Q: What does LDA give for Nb2Co3Al in P4/mmm (+4.5% biaxial strain in the (110) plane, other dimensions held)?
A: The density of electronic states g(E) within roughly 0.2 eV on either side of the Fermi level is 0.998 states/eV per atom.

Q: What does r2SCAN+rVV10 give for orthorhombic CoAsO$_{4}$ in Pnc2 (remark: doubtful: two programs disagree under rev-vdW-DF2)?
A: The effective mass of electrons is 1.22 m_0.

Q: What does r2SCAN give for trigonal ordered In$_{0.5}$Ga$_{0.5}$P in P3m1 (+3% biaxial strain parallel to (0001), zero out-of-plane strain)?
A: The directionally averaged hole effective mass (harmonic mean) is 0.224 m_0, the ΔE vs. the undeformed cell is 21.23 meV/atom and the average in-plane normal stress (+ tensile, − compressive) is 4.748 GPa.

Task: estimate the r2SCAN+rVV10 result for ordered NbS$_{0.5}$Se$_{0.5}$Te in P3m1 (under biaxial strain of +0.5% in the (0001) plane).
Answer: lattice parameter a 3.566 Å, c 26.70 Å, ρ$_{calc}$ 6.237 g/cm^3, mean nearest-neighbour (NN) spacing 2.630 Å, minimum first-shell distance around Se 2.591 Å and largest Se–ligand distance in the first coordination shell 2.591 Å

Q: What does PBEsol give for orthorhombic CuLiN in Pmn2$_{1}$?
A: The volume per atom is 10.4 Å^3/atom.

Q: What does HSE06+D3 give for trigonal ZrAs$_{2}$O$_{6}$F$_{2}$ in P-3m1 (uniaxial [0001] strain of +2.4%)?
A: The computed direct gap E$_{g}$,dir is 5.898 eV, the ΔE vs. the undeformed cell is -0.113 meV/atom and the uniaxial stress (tension positive) is 0.302 GPa.

Task: estimate the HSE06 result for tetragonal BiZn$_{2}$I in P4/mmm.
Answer: density of electronic states g(E) within roughly 0.2 eV on either side of the Fermi level 0.253 states/eV per atom and mean Fermi velocity ⟨v$_{F}$⟩ 10.94 10⁵ m/s

Task: estimate the PET-OMat-S (machine-learned potential) result for monoclinic NpSi$_{2}$ in C2/c (under biaxial strain of +3% in the (010) plane).
Answer: ΔE vs. the undeformed cell 21.39 meV/atom and average in-plane normal stress (+ tensile, − compressive) 5.755 GPa

Q: What does r2SCAN-L give for trigonal RuCoIr$_{2}$Si$_{2}$ in P3m1 (remark: doubtful: it includes the strain energy of another functional's geometry)?
A: The formation energy per atom is -0.30 eV atom⁻¹.

Q: What does SCAN give for tetragonal InTe in I4/mcm (uniaxial [001] strain of +0.8%)?
A: The threshold energy for strong absorption (10 per micrometer) is 1.817 eV, the reflectance at 589 nm is 43.91 %, the real refractive index (589 nm) is 4.723, the extinction coefficient k at 589 nm is 0.963, the real refractive index (193 nm) is 1.002 and the extinction coefficient k at 193 nm is 2.181.

Q: What does PBEsol give for monoclinic W$_{5}$Ta$_{2}$Ti in Pm?
A: The density of electronic states g(E) within roughly 0.2 eV on either side of the Fermi level is 0.805 states/eV per atom.

Experimentally, unstrained ZnTe (F-43m) has an electron mass of 0.13 m_e.
Task: estimate the r2SCAN result for wurtzite ZnTe (under biaxial strain of -3% in the (11-20) plane).
Answer: effective mass of electrons 0.20 m_0

Q: What does BEEF-vdW give for tetragonal AgFe$_{8}$ in I4/mmm (FM)?
A: The net spin moment is 2.28 μB/atom.

Q: What does PBEsol+DMFT give for orthorhombic Pt$_{2}$Co$_{3}$Fe$_{3}$ in Pmm2?
A: The long-time d-shell moment in the paramagnet (maximum over sites) is 1.994 μB and the largest instantaneous d-electron local moment is 2.493 μB.

Task: estimate the SG4 result for monoclinic C$_{2}$H$_{8}$CdI$_{2}$N$_{4}$Te$_{2}$ in P2$_{1}$/c.
Answer: directionally averaged hole effective mass (harmonic mean) 2.255 m_0

Task: estimate the HSE06 result for tetragonal Bi$_{5}$Cu$_{4}$Y$_{2}$ in I4/mmm (using the Y$_{2}$Cu$_{4}$Sb$_{5}$ cell parameters).
Answer: computed bandgap energy 0.00 eV

In the lab, Ca2GeS4 (orthorhombic, Pnma) shows a density of 2.58 g/cm³.
Q: What does HSE06 give for monoclinic Ca$_{2}$GeS$_{4}$ in P2$_{1}$/m?
A: The lattice parameter a is 6.562 Å, the lattice constant b is 6.685 Å, the c is 7.739 Å, the ρ$_{calc}$ is 2.881 g/cm^3, the mean nearest-neighbour (NN) spacing is 2.378 Å and the angle between the a and c axes of the conventional cell is 107.4 °.

Task: estimate the PBEsol result for rhombohedral Co$_{4}$P$_{4}$Se$_{3}$S in R3 (under biaxial strain of +2% in the (11-20) plane).
Answer: ΔE vs. the undeformed cell 11.62 meV/atom and average in-plane normal stress (+ tensile, − compressive) 6.702 GPa

Q: What does r2SCAN give for tetragonal Al$_{5}$Ni$_{3}$PtCo in I4mm?
A: The volume per atom is 12.2 Å^3/atom.

Task: estimate the MACE-MPA-0 (machine-learned potential) result for rhombohedral RuSrBa$_{2}$O$_{6}$ in R-3.
Answer: volume per atom 16.1 Å^3/atom

Q: What does r2SCAN+SOC give for orthorhombic InAuSr in Pnma (under biaxial strain of +2.25% in the (001) plane)?
A: The density of electronic states g(E) within roughly 0.4 eV on either side of the Fermi level is 0.482 states/eV per atom.

Q: What does HSE06+D3 give for CO$_{2}$-III in Cmce (remark: doubtful: two programs disagree under rVV10)?
A: The lattice parameter a is 5.582 Å and the lattice constant b is 4.973 Å.

Q: What does HSE06 give for orthorhombic Co$_{5}$Mo in Cmmm (remark: doubtful: it relaxed to a cell whose proportions differ from the given one's by over 8%)?
A: The density of electronic states g(E) within roughly 0.2 eV on either side of the Fermi level is 0.455 states/eV per atom, the DOS spin polarization near E$_{F}$ is -26.64 % and the maximum atom-resolved spin moment is 2.171 μB.

Task: estimate the MEAM (force field) result for triclinic Cu$_{13}$Pd$_{2}$ in P-1.
Answer: compression modulus 150 GPa

When Sb2S3 (Pnma) at ambient pressure is measured, the volume is 24.30 Å³/atom (diffraction).
Q: What does PBEsol give for rhombohedral Sb$_{2}$S$_{3}$ in R-3c (1.5 GPa) (remark: doubtful: it relaxed to a cell whose proportions differ from the given one's by over 8%)?
A: The volume per atom is 25.0 Å^3/atom.

Q: What does r2SCAN+rVV10 give for orthorhombic PbSiOSe$_{2}$ in P2$_{1}$2$_{1}$2$_{1}$?
A: The formation energy per atom is -1.28 eV atom⁻¹.

Q: What does r2SCAN give for Ru2O3 in C2/m?
A: The mean Ru-site bond distance (CN = 6) is 2.073 Å.

Q: What does r2SCAN give for LaZn2GaAl in Imm2 (-0.5% biaxial strain in the (001) plane)?
A: The largest Al–ligand distance in the first coordination shell is 2.605 Å and the out-of-plane strain normal to (001) is 0.497 %.

Task: estimate the LDA result for orthorhombic Al$_{6}$Pt$_{2}$CaSr in Amm2.
Answer: density of electronic states g(E) within roughly 0.2 eV on either side of the Fermi level 0.441 states/eV per atom

Q: What does vdW-DF3-opt1 give for tetragonal Ru$_{4}$WTi$_{5}$ in P4/mmm?
A: The computed bandgap energy is 0.00 eV.

Task: estimate the vdW-DF-C09 result for orthorhombic Al$_{3}$CoNb$_{2}$ in Cmmm.
Answer: density of electronic states g(E) within roughly 0.2 eV on either side of the Fermi level 0.682 states/eV per atom, DOS spin polarization near E$_{F}$ -20.83 % and maximum atom-resolved spin moment 0.456 μB

Q: What does LDA give for orthorhombic ZnMgPI in Pmm2?
A: The volume per atom is 26.8 Å^3/atom.